First-principles data

With PBE+D3(BJ), we obtain for InAl2P3 (space group P3m1) a volume of 21.9 Å³/atom.
With r2SCAN+rVV10, we obtain for SnO (space group Cmce, #64) a formation energy of -1.30 eV atom⁻¹. As measured, SnO (P4/nmm) has a formation enthalpy of -280.7 kJ/mol, or -1.455 eV/atom (298 K).
With r2SCAN+rVV10, we obtain for BaPbSn2O6 (space group P4/mmm, #123) (+0.8% [110] uniaxial strain) an elastic strain energy of 0.611 meV atom⁻¹ and a stress along the uniaxial loading direction (positive for tension) of 2.008 GPa.
With DFT (PBEsol), we obtain for Ba2HgCuO4 (space group P4/mmm) (+2.4% biaxial strain in the (100) plane) a DOS within ~0.2 eV of EF of 0.091 states/eV per atom and a mean biaxial stress (tension positive) of 2.957 GPa.
With PBE+U, we obtain for Mg2GeSiO6 (space group R3) an average electron effective mass of 0.40 mₑ.
With DFT (PBE), we obtain for ZnCdSc4Se8 (space group C2, #5) (at the lattice parameters of ZnCdIn4Se8) an average electron effective mass of 1.40 mₑ.
Calculations on VO2(B) (space group C2/m, #12) with DFT (PBE) yield a mass density of 4.005 g/cm3, a ⟨dNN⟩ of 1.816 angstrom, a lattice parameter a of 12.02 angstrom, a unit cell dimension b of 3.722 angstrom, a c-axis lattice parameter of 6.428 angstrom and a β angle of the conventional unit cell of 107.0 degrees. In experiments on VO2 (C2/m), the density is 4.05 g/cm³ (VO2(B)) and a = 12.093, b = 3.702, c = 6.433 Å (on the paper's own axes).
With MS2, we obtain for Hf3GeO8 (space group C2/m, #12) (remark: doubtful: it includes the strain energy of another functional's geometry) a formation energy of -3.16 eV atom⁻¹.